Calculated properties

Compound  Space group  Theory  Result  experiment
NaTaS3  C2/m  DFT-r2SCAN  density 4.36 g/cm³; energy above competing phases 14 meV/atom; cohesive energy 4.78 eV/atom  -
Ti2NbBi  Ama2  DFT-r2SCAN  largest atomic moment 0.74 μB; magnetisation 0.26 T; size of the spin polarisation at Fermi level 28 %; lead of parallel spins over the best other order 18 meV per magnetic atom  -
SrAl2O4  Ama2  DFT-r2SCAN  volume 13.8 Å³ per atom  SrAl2O4 (P21): volume = 13.71 Å³/atom (diffraction)
K2MnSnTe4  I-42m  r²SCAN+rVV10  theoretical least direct gap 1.24 eV  -